DFT results

Compound & Space group & Functional & Calculated E$_{g}$ [eV] & observed \\
\hline
KBBF & No. 167 & r2SCAN+rVV10 & 7.07 & KBe2(BO3)F2 (R32): optical gap 8.43 eV (UV absorption edge) \\
ordered Ba$_{0.75}$Ca$_{0.25}$F$_{2}$ & No. 221 & DFT-r2SCAN & 6.46 & - \\
K$_{4}$PdH$_{4}$Te & No. 12 & DFT-HSE06 & 2.89 & - \\
FeOCl-type zirconium nitride bromide & - & DFT-r2SCAN & 2.22 & - \\
columbite-type calcium metaniobate & - & DFT-HSE06 & 5.29 & - \\
LiMg$_{2}$TcN$_{4}$ & No. 7 & DFT-HSE06 & 3.15 & - \\
Ta$_{4}$NiGe & No. 97 & DFT-r2SCAN & 0.00 & - \\
Ta2O5 & Cmmm & DFT-HSE06 & 3.67 & Ta2O5 (phase not stated): band gap 4.0 eV (approximate) \\
tristrontium tungstate & No. 148 & G0W0 with spin-orbit coupling & 5.12 & - \\
Th$_{2}$GeN$_{2}$Te$_{2}$ & No. 166 & r2SCAN+rVV10 & 1.15 & - \\
IrSbS & No. 31 & r2SCAN+rVV10 & 0.74 & - \\
body-centered cubic aluminum & - & DFT-r2SCAN & 0.00 & Al (Fm-3m): band gap 0 eV (a metal, no gap) \\
YPd2Si2 & I4/mmm & DFT-PBEsol & 0.00 & band gap 0 eV (a metal, no gap) \\
Cd$_{6}$PtO$_{8}$ & No. 225 & DFT-HSE06 & 1.10 & - \\
CsAgIBr & No. 63 & DFT-HSE06 & 3.45 & - \\
silver cyanate & No. 11 & DFT-HSE06 & 4.45 & - \\
K$_{2}$SrP$_{6}$ & No. 191 & DFT-HSE06 & 1.28 & - \\
rock-salt MnTe & Fm-3m & DFT-HSE06 & 0.94 & MnTe (P63/mmc): band gap 1.3 eV (approximate) \\
Ba2HgSn & Fm-3m & DFT-r2SCAN & 0.19 & - \\
nickel orthotellurate & No. 146 & DFT-r2SCAN & 1.71 & band gap 2.6 eV (single crystal, optical transmittance) \\
KZnP & No. 194 & DFT-HSE06 & 1.67 & - \\
chlorine dioxide & No. 2 & DFT-HSE06 & 0.76 & - \\
NaPdTe & No. 216 & DFT-r2SCAN & 0.00 & - \\
LaCuTeS & No. 14 & DFT-HSE06 & 1.06 & - \\